DFT results

formula, symmetry, functional, remark, result, measured
Ru3CuAl6, Amm2, MACE-MPA-0 (machine-learned potential), without LO-TO splitting, top zone-centre optical mode 379 1/cm, -
MnAl2O4 spinel, Fd-3m, SCAN, not the ground state, enthalpy of formation -3.0 eV atom⁻¹, "formation enthalpy = -2100 kJ/mol (298 K, thermochemical tables)"
CsAgCl2, Cmcm, PET-OMat-S (machine-learned potential), -, atomic volume 32 A^3/atom, volume = 29.84 Å³/atom (diffraction)
Lu2NbVO8, C2, WC, -, calculated E_gap 2.6 eV, -